DFT (PBE) predicts that Co6Nb7 mu phase (-1.5% biaxial strain in the (0001) plane) has a volume of 14.1 A^3/atom. DFT (PBE) gives Ni3CoSi8 (Pmmm) (remark: doubtful) an electronic density of states near the Fermi level (within about 0.4 eV) of 0.180 states/eV per atom. HSEsol gives K4SbVO6 (P3) a theoretical E_gap of 2.83 eV. PBE+D4+U gives BiAuO2 (P4mm) a volume of 15.4 A^3/atom. PET-OMat-S (machine-learned potential) gives Ga2Co3Fe3C (P4mm) (-0.5% biaxial strain in the (001) plane) a volume of 11.1 A^3/atom. PBE+U gives CoRb2Te2O6 (C2/m) a maximum site-projected spin moment of 2.740 μ_B. DFT (PBEsol) predicts that Pb4Sn2Se4TeS (Amm2) has a lattice parameter a of 6.095 Å, a unit-cell parameter b of 6.096 Å, a unit-cell parameter c of 18.27 Å, a ρ of 7.545 g/cm^3 and a nearest-neighbor distance averaged over all atoms of 2.944 Å. WC predicts that TaBiBa2O6 (R-3) has a theoretical E_gap of 2.54 eV. In experiments on TaBiBa2O6 (R-3), the band gap is 3.2 eV (film, 40 nm, optical absorption).